Calculated properties

Within HSE06@PBE, La2NCl3 [Ibam, No. 72] (-0.5% (001) biaxial strain) is found to have a calculated Eg of 4.65 eV.
A sheet of tungsten molybdenum sulfide WMoS4 (-2% in-plane biaxial strain) was studied in PBE, where its E_vac − E_VBM equals 5.72 eV.
Within GFN1-xTB (tight binding), SnGe2Si2 [R3m] is found to have a bulk elastic modulus of 68 GPa.
Experiment gives unstrained HfO2 (phase not stated) a density of 10.2 g/cm³. Within PBE, rutile HfO2 [P42/mnm, No. 136] (+1.2% (001) biaxial strain) is found to have a lattice parameter along the a axis of 4.918 angstrom, a c-axis lattice parameter of 3.202 angstrom, a ρ of 9.028 g cm⁻³, a ⟨dNN⟩ of 2.098 angstrom, a shortest Hf–neighbor distance in the first coordination shell of 2.098 angstrom and a longest Hf bond length in the first coordination shell of 2.122 angstrom.
When Ni3Pb2S2 (R-3m) is measured, the volume is 17.51 Å³/atom (diffraction). shandite (Ni3Pb2S2) was studied in r²SCAN, where its atomic volume equals 17.8 Å3/atom.
Within PBEsol, a sheet of GeBi2Te4 is found to have a ⟨dNN⟩ of 3.001 angstrom, a thickness excluding van der Waals radii of 11.13 angstrom, a lattice parameter along the a axis of 4.262 angstrom and an avg. NN distance at the Bi site (6 neighbors) of 3.129 angstrom.
the iron nickel sulfide FeNi4S8 [R-3m, No. 166] was studied in LDA, where its density of electronic states g(E) within roughly 0.4 eV on either side of the Fermi level equals 0.695 states/eV per atom, its spin polarisation of the electronic states near the Fermi level equals -25.68 % and its highest spin moment of any atom equals 2.527 μB.
Within r²SCAN, TiSSe [P3m1, No. 156] is found to have a density of electronic states g(E) within roughly 0.2 eV on either side of the Fermi level of 0.177 states/eV per atom and an average vF of 3.572 10⁵ m/s.
the indium scandium oxide InScO3 [P63/mmc, No. 194] (+1% (0001) biaxial strain) was studied in PBEsol, where its calculated Eg equals 2.25 eV.
ZnIn6GeN8 [P3m1, No. 156] ([1-100]–[0001] shear strain: +1.12%) was studied in GFN1-xTB (tight binding), where its strain energy equals 0.145 meV per atom and its shear stress τ equals 0.254 GPa.
Measurements on unstrained ZrSi (Pnma) find a volume of 17.41 Å³/atom (diffraction). Within PBE, alpha-ZrSi [Pnma, No. 62] (+3% (001) biaxial strain) is found to have an atomic volume of 18.6 Å3/atom.
Within PBEsol, the sodium tin arsenide NaSn2As2 [R-3m, No. 166] (+1% (0001) biaxial strain) is found to have a lattice strain Δd/d0 of the (0001) planes of -0.785 %.
As measured, unstrained CdSe (zincblende, F-43m) has a band gap of 1.7 eV (300 K). Within r²SCAN, zinc-blende CdSe [F-43m] (+0.75% shear strain between [001] and [110]) is found to have a calculated Eg of 1.01 eV.
Within WC, HfZr2TiSe8 [P-42m] is found to have an atomic volume of 22.8 Å3/atom.
Within PBEsol, Hg5S4Se [R3m, No. 160] is found to have a ρ of 7.669 g cm⁻³, a ⟨dNN⟩ of 2.560 angstrom, a lattice parameter along the a axis of 4.198 angstrom, a c-axis lattice parameter of 51.50 angstrom and an avg. NN distance at the Hg site (4 neighbors) of 2.573 angstrom.
SrMg2Bi2 intermetallic [P-3m1, No. 164] (under uniaxial strain of -1.2% in the [11-20] direction) was studied in PBEsol, where its atomic volume equals 31.2 Å3/atom.
SnCSi2O8 [C2, No. 5] (+3% (010) biaxial strain) was studied in HSE06@PBE, where its calculated Eg equals 4.71 eV.
A sheet of tin sulfide SnS (+3% in-plane biaxial strain) was studied in LDA, where its frequency of the lowest Γ-point optical mode (negative values denote imaginary frequencies) equals 49.42 cm⁻¹.
the potassium cobalt fluoride KCoF3 [P4/mmm, No. 123] was studied in HSEsol, where its net magnetic moment μ equals 0.00 μB/atom.
In the lab, unstrained Si3N4 (P31c) shows an optical gap of 5.6 eV (powder, diffuse reflectance edge). alpha-Si3N4 [P31c] (-2.4% uniaxial strain along [11-20]) was studied in PBE+D3(BJ), where its calculated Eg equals 4.66 eV.
Within PBE, ZnPdAl2 intermetallic [Fm-3m, No. 225] is found to have an atomic volume of 15.0 Å3/atom.
As measured, Ga2AlN3 (alloy, P63mc) has a band gap of 4.09 eV (film, photoluminescence peak). the gallium aluminum nitride Ga2AlN3 [Immm, No. 71] was studied in GW (G0W0 from PBE), where its calculated min. direct gap equals 2.564 eV.
Within LDA, Tl2SeBr6 [Fm-3m, No. 225] (remark: without LO-TO splitting) is found to have an ω_max(Γ) of 233 cm⁻¹.
Within PET-OMAD-S (machine-learned potential), ZnTiIr2 intermetallic [Fm-3m, No. 225] (-0.8% (111) biaxial strain) (remark: without LO-TO splitting) is found to have an ω_max(Γ) of 256 cm⁻¹.
Within r2SCAN+rVV10, the titanium tungsten carbide TiWC2 [R-3m, No. 166] is found to have a density of electronic states g(E) within roughly 0.2 eV on either side of the Fermi level of 0.330 states/eV per atom.
When Sc (hcp, P63/mmc) is measured, the Young's modulus is 75.5 GPa. When Sc (hcp, α, P63/mmc) is measured, the Poisson's ratio is 0.279 (298 K). When Sc (hexagonal, P63/mmc) is measured, the shear modulus is 29.1 GPa. face-centered cubic Sc was studied in PET-OMat-S (machine-learned potential), where its G_VRH equals 20.46 GPa, its VRH Young's modulus equals 53.91 GPa, its c11 equals 63.31 GPa, its c12 equals 42.00 GPa, its c44 equals 31.63 GPa and its ν_VRH equals 0.317.
Within LDA, Mn2Sb2O5 [P-3m1, No. 164] is found to have a net magnetic moment μ of 1.10 μB/atom.
Within PBE, CdHgS2 [P3m1] (remark: doubtful: it includes the strain energy of another functional's geometry) is found to have a heat of formation of -0.41 eV/atom.
Within HSE06, SbBN2 [P-3m1, No. 164] is found to have a calculated Eg of 2.32 eV.
Within r²SCAN, the yttrium scandium nitride YScN2 [P4/mmm, No. 123] ([001]–[110] shear strain: +1.8%) is found to have a calculated Eg of 0.41 eV.
K2GeBr6 [P4/mnc, No. 128] was studied in r²SCAN, where its atomic volume equals 31.2 Å3/atom.
Ta3Cr3Ga2 intermetallic [Pmm2, No. 25] was studied in PET-OMat-S (machine-learned potential), where its G_VRH equals 83.17 GPa and its VRH Young's modulus equals 215.2 GPa.